[r2SCAN+rVV10] CsKAs (#166): bulk modulus K = 19 GPa
[r²SCAN] TiO₂ (#10): bulk modulus K = 100 GPa; vs expt.: TiO2 (rutile, P42/mnm): bulk modulus 215 GPa
[r²SCAN] TbB₁₂ (#225): bulk modulus K = 225 GPa
[GGA-PBEsol] V₂Au₃N (#164): bulk modulus K = 200 GPa
[r2SCAN+rVV10] HgZn3Se4 (Pmn21): bulk modulus K = 64 GPa
[r²SCAN] YZr₅N₄ (#12): bulk modulus K = 178 GPa
[r2SCAN+D4] omega-Zr (P6/mmm): bulk modulus K = 98 GPa; vs expt.: bulk modulus 90 GPa (synchrotron X-ray diffraction)
[r²SCAN] Na₂BaW₂O₈ (#148): bulk modulus K = 46 GPa
[r²SCAN] HgSe₂ (#152): bulk modulus K = 17 GPa
[r²SCAN] BeAlSiO₃N (#29): bulk modulus K = 104 GPa
[r2SCAN+rVV10] Sr₃NdO₄ (#13): bulk modulus K = 110 GPa
[r²SCAN] Cu₂SiO₃ (#36): bulk modulus K = 67 GPa
[r2SCAN+rVV10] WMoS₄ (#164): bulk modulus K = 57 GPa
[r²SCAN] ThMg₃Ru₄ (#166): bulk modulus K = 132 GPa
[r2SCAN+U] Ba₂MnTaO₆ (#139): bulk modulus K = 147 GPa
[r²SCAN] KBaInTe₂ (#160): bulk modulus K = 15 GPa
[r²SCAN] Lu₅Zr₂TiN₈ (#166): bulk modulus K = 217 GPa
[r²SCAN] KGaO2 (Pna21): bulk modulus K = 69 GPa
[r2SCAN+U] Cu₃AuO₂ (#166): bulk modulus K = 116 GPa
[r²SCAN] Cs₅SnP₃ (#14): bulk modulus K = 18 GPa
[r²SCAN] AlRhO₃ (#148): bulk modulus K = 248 GPa
[r²SCAN] Fe₂RuBe₂Si₃ (#123): bulk modulus K = 235 GPa
[r²SCAN] Ca₃Hf₅N₈ (#166): bulk modulus K = 209 GPa
[r²SCAN] HgCdI₄ (#115): bulk modulus K = 9 GPa